DFT results

r2SCAN meta-GGA run on YAu3Zn2 (P63/mmc) finished: density = 12.12 g/cm³, energy relative to competing phases = 10 meV/atom, cohesive energy = 3.46 eV/atom, total density of states (TDOS) at EF = 0.32 per eV per atom
RPBE run on LiCa2Os3 (P63/mmc), (0001) surface plane, slab: large (remark: relaxed again to a volume 9% larger than its try's) finished: RPBE-calculated nitrogen adsorption energy ΔE_N* = -0.14 eV
r2SCAN meta-GGA run on Ac3GeSe2 (Immm) finished: formation enthalpy = -1.8 eV/atom
r2SCAN meta-GGA run on Cu5Re2O10 (P-1) finished: atomic volume = 15 Å^3/atom
r2SCAN meta-GGA run on Ba4RhPt3Si3Sb (R3) finished: net magnetic moment μ = 0.0 Bohr magnetons per atom
G0W0@r²SCAN (with r²SCAN's spin-orbit coupling added) run on baryte (BaSO4) finished: calculated smallest direct gap from G0W0 with spin-orbit coupling = 9.64 eV, calculated difference between the direct and fundamental band gaps (G0W0+SOC) = 0.03 eV
r2SCAN meta-GGA run on WCoSi (Pnma) finished: shear modulus of elasticity = 134 GPa, modulus of elasticity in tension = 346 GPa
r²SCAN+rVV10 run on YZnAsO (R-3m) finished: net magnetic moment μ = 0.0 Bohr magnetons per atom
r2SCAN meta-GGA run on Zr4Ta4N11 (C2/m), point defect He(i) (remark: in a cell of 19 atoms) finished: binding energy (BE) of one additional He atom = -0.13 eV, V(host + one He atom) − V(host) = 0.4 Å3
HSE06+D3 run on TlIn7P8S32 (I-4) finished: density = 3.41 g/cm³
r²SCAN+rVV10 run on SnGe2As4 (I-4) finished: density = 5.42 g/cm³, energy relative to competing phases = 47 meV/atom, cohesive energy = 3.43 eV/atom
r2SCAN meta-GGA run on Cu7Ge2 (P21/m) finished: density = 8.90 g/cm³, energy relative to competing phases = 8 meV/atom, cohesive energy = 3.88 eV/atom, total density of states (TDOS) at EF = 0.28 per eV per atom
r²SCAN+rVV10 run on CaHf3N4 (R-3m) finished: formation enthalpy = -2.0 eV/atom
r2SCAN meta-GGA run on Ag6(TeO6)(O2) (R-3), (01-12) surface plane finished: surface energy per unit area = 0.5 J m⁻²
r2SCAN meta-GGA run on Ir6BeGa4Al (P21), (1 0 -1) surface plane finished: vacuum work function = 4.7 eV
r2SCAN meta-GGA run on LiGaAl2O2N2 (Pmc21) finished: electron effective mass = 0.36 m_0
r2SCAN meta-GGA run on La3Fe2Sb6 (Cmme), (0 0 1) surface plane finished: surface energy per unit area = 0.9 J m⁻²
r²SCANh run on stannite Cu2HgGeS4 (I-42m) finished: net magnetic moment μ = 0.0 Bohr magnetons per atom
r2SCAN meta-GGA run on V2W4O17 (C2/m) finished: shear modulus of elasticity = 39 GPa, modulus of elasticity in tension = 89 GPa
HSE06 hybrid DFT run on YBiSc2S6 (R3) (remark: with spin-orbit coupling) finished: energy relative to competing phases = 56 meV/atom
r²SCAN+rVV10 run on La2Th (P6/mmm) finished: bulk modulus B = 35 GPa
r2SCAN meta-GGA run on LaB3C3 clathrate finished: density = 5.81 g/cm³, cohesive energy = 6.59 eV/atom
r2SCAN meta-GGA run on NiCuAs2 (P-3m1) finished: atomic volume = 15 Å^3/atom
r2SCAN meta-GGA run on MgSO4 (I41/a) finished: bulk modulus B = 44 GPa; vs experimental value: MgSO4 (Cmcm): bulk modulus 64.11 GPa (neutron powder diffraction to 6.4 GPa at room temperature)
r2SCAN meta-GGA run on Cs2MgBr4 (I4/mmm) finished: calculated lowest direct bandgap = 4.71 eV
r2SCAN meta-GGA run on KHf8B18 (P6/mmm) finished: shear modulus of elasticity = 182 GPa, modulus of elasticity in tension = 424 GPa
r²SCAN+rVV10 run on CaLu2ZrS6 (C2/m) finished: formation enthalpy = -2.2 eV/atom
r²SCAN+U run on Ni8Cr2O11 (P-3) finished: formation enthalpy = -1.5 eV/atom
r2SCAN meta-GGA run on Sc2Zr3N4 (R-3m) finished: net magnetic moment μ = 0.0 Bohr magnetons per atom
r2SCAN meta-GGA run on inverse perovskite Rb3AuO finished: calculated lowest direct bandgap = 0.37 eV, calculated Eg (with SOC) = 0.24 eV
DFT (PBEsol) run on CaB2O4 (Pbcn) finished: bulk modulus B = 79 GPa
r²SCAN+rVV10 run on Ag2SiS3 (Cc) finished: bulk modulus B = 46 GPa